DFT results

orthorhombic V$_{2}$Ag (space group Fmmm, no. 69) | PET-MAD-S 1.6 (machine-learned potential) | bulk modulus B 146 GPa
cubic Cs$_{3}$NaS (space group Pm$\bar{3}$m, no. 221) | PBEsol (remark: without LO-TO splitting) | highest-frequency Γ mode without LO–TO splitting 119 cm^-1
rhombohedral Ag$_{2}$Zn$_{3}$Al (space group R$\bar{3}$m, no. 166) | PBEsol | bulk modulus B 99 GPa
rhombohedral GaBP$_{2}$ (space group R3m, no. 160), [1$\bar{1}$00] axis strained by +3%, remaining dimensions unchanged | HSE06+D3(BJ) | calculated E$_{g}$ 1.12 eV
orthorhombic ordered In$_{0.5}$Al$_{0.5}$Sb (space group Pmm2, no. 25) | HSE06 | calculated direct band gap 1.167 eV
Fr2NaGaF6 (space group Fm-3m) | HSE06+BSE | binding energy E$_{b}$ of the lowest-energy direct exciton 1.311 eV | spectral position of the lowest-energy bright exciton 6.699 eV | refractive index at 589 nm including excitonic effects 1.631
tetragonal PdNi$_{3}$Ge$_{2}$ (space group P4mm, no. 99) | HSE06 | average DOS within approximately ±0.2 eV of the Fermi level 0.136 states/eV per atom
hexagonal LaAlO$_{3}$ (space group P6$_{3}$/mmc, no. 194) | r2SCAN+D3(BJ) | average volume per atom 13.4 Å³/atom [lab value: LaAlO3 (Pm-3m): volume 11.08 Å³/atom (diffraction)]
trigonal ordered Mg$_{0.25}$Hg$_{0.125}$Zn$_{0.625}$S (space group P3m1, no. 156) | HSE06 | average volume per atom 21.3 Å³/atom
Ba2HgS2Br2 (space group C2/m) | PBEsol | average volume per atom 36.3 Å³/atom
La2Ir2Ni (space group Immm) | PBEsol | wavenumber of the lowest-lying optical phonon at the Brillouin zone centre (negative if imaginary) 63.12 cm^-1 | total EPC strength λ 0.311 | electron MFP at 300 K 6.523 nm
trigonal InSiS$_{3}$ (space group P$\bar{3}$1m, no. 162) | r2SCAN+D4 | wavenumber of the lowest-lying optical phonon at the Brillouin zone centre (negative if imaginary) 58.59 cm^-1 | relative permittivity ε$_{r}$ (electronic contribution, averaged over directions) 6.175 | static refractive index n(0) averaged over directions 2.485